DFT results

Experiment gives unstrained CeO2 (fluorite, Fm-3m) a band gap of 3.2 eV (single crystal, UV-visible absorption). At the hybrid DFT (HSE06) level, ceria (cerium dioxide) (Fm-3m) (-0.75% [001] uniaxial strain) shows a theoretical VBM–CBM gap of 3.51 eV.

According to DFT-PBEsol, V2Ir3 (I4/mmm) has a softest optical mode frequency at q = 0 (negative if unstable) of 71.57 cm⁻¹.

At the HISS level, CoGe2Al6 (P-62m) shows a density of electronic states g(E) within roughly 0.2 eV on either side of the Fermi level of 0.146 states/eV per atom.

At the DFT (r2SCAN) level, GaAl4N5 (Immm) (-1.5% [010] uniaxial strain) shows a softest optical mode frequency at q = 0 (negative if unstable) of 157.6 cm⁻¹, a direction-averaged lattice contribution to the thermal conductivity at 300 K of 31.68 W/m-K and a directionally averaged lattice thermal conductivity at 300 K without isotope scattering of 31.91 W/m-K.